* AlLa2ScO6 (space group R3): GGA-PBE θ_D^el 416.1 K
* thorium dioxide (space group I41/amd): r2SCAN meta-GGA calculated density 7.385 g/cm3, average nearest-neighbour interatomic distance 2.303 Å, unit-cell edge length a 4.401 Å, unit-cell edge length c 12.26 Å, minimum Th–neighbor distance d_min 2.303 Å [experimental value: ThO2 (Fm-3m): density 9.86 g/cm³ (theoretical density)]
* tin(IV) bromide (space group P21/c), under an applied pressure of 2 GPa: r²SCAN+D3(BJ) unit-cell edge length a 9.765 Å, b-axis length 6.599 Å, unit-cell edge length c 9.861 Å, calculated density 4.675 g/cm3, average nearest-neighbour interatomic distance 2.445 Å, minimum first-shell distance around Br 2.442 Å [experimental value: SnBr4 (P21/c): a = 10.59, b = 7.1, c = 10.66 Å (diffraction, on the paper's own axes); SnBr4 (P21/c) at ambient pressure: density 3.7 g/cm³ (298 K)]
* CuBa2O2Te (space group P4/mmm), uniaxial strain ∥ [001]: +1%: rev-vdW-DF2 computed energy gap 0.00 eV